DFT results

[PBE0] Sr4V2O4(Se2O5)(SeO3)4 (Fdd2), on the r2SCAN structure: theoretical E_g^dir = 4.92 eV [lab value: band gap = 2.66 eV (powder, UV-vis diffuse reflectance)]
[G₀W₀@r2SCAN] CsGeB3O7 (Pna21), on the r2SCAN structure: theoretical E_g^dir = 8.32 eV [lab value: band gap = 5.76 eV]
[HISS] 3R-silver indium oxide, structure relaxed at the r²SCAN level: theoretical E_g^dir = 3.42 eV [lab value: smallest direct gap = 3.0 eV (3-layer polytype, powder, diffuse reflectance)]
[GGA-PBE] InBr3 (C2/m): theoretical E_g^dir = 2.70 eV
[PBE0] V2Ba2Te2O11 (P2_1/m): theoretical E_g^dir = 5.47 eV
[PBE0] CsSbS2 (P21/c), on the r2SCAN+rVV10 structure: theoretical E_g^dir = 3.47 eV
[HSE] chalcopyrite copper aluminum diselenide: theoretical E_g^dir = 2.28 eV [lab value: band gap = 2.65 eV (chalcopyrite, 110 K, direct)]
[HSEsol] alpha-quartz-type gallium arsenate (P3_121): theoretical E_g^dir = 5.60 eV